intermetallic MgLaY (space group #107), +3.38% shear strain between [110] and [001]; r2SCAN meta-GGA (remark: without LO-TO splitting); highest phonon wavenumber at q = 0 (without LO–TO splitting): 225 cm^-1
intermetallic TaIrRhZn (space group #119), +1.5% uniaxial strain along [001], other dimensions held; DFT (PBEsol) (remark: without LO-TO splitting); highest phonon wavenumber at q = 0 (without LO–TO splitting): 198 cm^-1
InN (space group F-43m); DFT (PBEsol) (remark: without LO-TO splitting); highest phonon wavenumber at q = 0 (without LO–TO splitting): 453 cm^-1; vs observed: InN (F-43m): highest zone-centre phonon = 457 cm⁻¹ (film, Raman scattering)
ordered Ga₀.₅In₀.₅Bi (space group #160); SevenNet-l3i5 (machine-learned potential) (remark: without LO-TO splitting); highest phonon wavenumber at q = 0 (without LO–TO splitting): 143 cm^-1
strontium magnesium silicide (SrMg₂Si₂) (space group #139); SevenNet-l3i5 (machine-learned potential) (remark: without LO-TO splitting); highest phonon wavenumber at q = 0 (without LO–TO splitting): 356 cm^-1
Pt4Pd3Si (space group I4/mmm), +2.25% shear strain between [110] and [001]; DFT (PBEsol) (remark: without LO-TO splitting); highest phonon wavenumber at q = 0 (without LO–TO splitting): 256 cm^-1
magnesium tin zinc telluride (Mg₂SnZn₂Te₅) (space group #44), on the lattice of Cd2SnZn2Te5; r2SCAN meta-GGA (remark: without LO-TO splitting); highest phonon wavenumber at q = 0 (without LO–TO splitting): 269 cm^-1
Cu2HgPbS4 (space group I-42m), at 2 GPa; r2SCAN meta-GGA (remark: without LO-TO splitting); highest phonon wavenumber at q = 0 (without LO–TO splitting): 309 cm^-1
Ag2In2S3Se (space group C2); HSE06 hybrid DFT (remark: without LO-TO splitting); highest phonon wavenumber at q = 0 (without LO–TO splitting): 323 cm^-1
intermetallic ZrTa₂Rh₉ (space group #164), +1% uniaxial strain along [11-20]; PET-OMat-S (machine-learned potential) (remark: without LO-TO splitting); highest phonon wavenumber at q = 0 (without LO–TO splitting): 235 cm^-1
intermetallic Au₂ZnGa₂ (space group #164); HSE06 hybrid DFT (remark: without LO-TO splitting); highest phonon wavenumber at q = 0 (without LO–TO splitting): 225 cm^-1
Zr3Ga (space group P63/mmc); PET-OMat-S (machine-learned potential) (remark: without LO-TO splitting); highest phonon wavenumber at q = 0 (without LO–TO splitting): 207 cm^-1
intermetallic Ba₂SrSc (space group #99); optB88-vdW (remark: without LO-TO splitting); highest phonon wavenumber at q = 0 (without LO–TO splitting): 148 cm^-1
intermetallic TiCr₅ (space group #12); HSE06 hybrid DFT (remark: without LO-TO splitting); highest phonon wavenumber at q = 0 (without LO–TO splitting): 375 cm^-1
intermetallic Sc₂NiZn (space group #38); HSE06 hybrid DFT (remark: without LO-TO splitting); highest phonon wavenumber at q = 0 (without LO–TO splitting): 262 cm^-1
SiC (space group #44), at 16 GPa; r2SCAN meta-GGA (remark: without LO-TO splitting); highest phonon wavenumber at q = 0 (without LO–TO splitting): 987 cm^-1; vs observed: SiC (3C (zinc blende), F-43m) at ambient pressure: highest zone-centre phonon = 797.5 cm⁻¹ (292 K, FTIR reflectance)
InGaBAlP₄ (space group #6), -3.6% uniaxial strain along [001]; GFN1-xTB (tight binding) (remark: without LO-TO splitting); highest phonon wavenumber at q = 0 (without LO–TO splitting): 558 cm^-1
PbSbTe₃ (space group #11); rVV10 (remark: without LO-TO splitting); highest phonon wavenumber at q = 0 (without LO–TO splitting): 133 cm^-1
ε-Cu3Sn (space group Pmmn), +3% shear strain between [010] and [100]; MACE-MPA-0 (machine-learned potential) (remark: without LO-TO splitting); highest phonon wavenumber at q = 0 (without LO–TO splitting): 196 cm^-1
T′-La₂CuO₄ (space group #139), +3% biaxial strain in the (110) plane, other dimensions held; DFT (PBEsol) (remark: without LO-TO splitting); highest phonon wavenumber at q = 0 (without LO–TO splitting): 458 cm^-1; vs observed: unstrained La2CuO4 (Cmce): highest zone-centre phonon = 684 cm⁻¹ (10 K, infrared reflectance with Kramers-Kronig analysis)
Cs2CaMnBr6 (space group P-3m1); DFT (PBEsol) (remark: without LO-TO splitting); highest phonon wavenumber at q = 0 (without LO–TO splitting): 256 cm^-1
SnGe3Si8 (space group P3m1); DFT (PBEsol) (remark: without LO-TO splitting); highest phonon wavenumber at q = 0 (without LO–TO splitting): 472 cm^-1
hafnium tin sulfide (HfSn₂S₆) (space group #148); MACE-MPA-0+D3(BJ) (machine-learned potential) (remark: without LO-TO splitting); highest phonon wavenumber at q = 0 (without LO–TO splitting): 333 cm^-1
Ga4TeSeS2 (space group R3m); r2SCAN+D3(BJ) (remark: without LO-TO splitting); highest phonon wavenumber at q = 0 (without LO–TO splitting): 327 cm^-1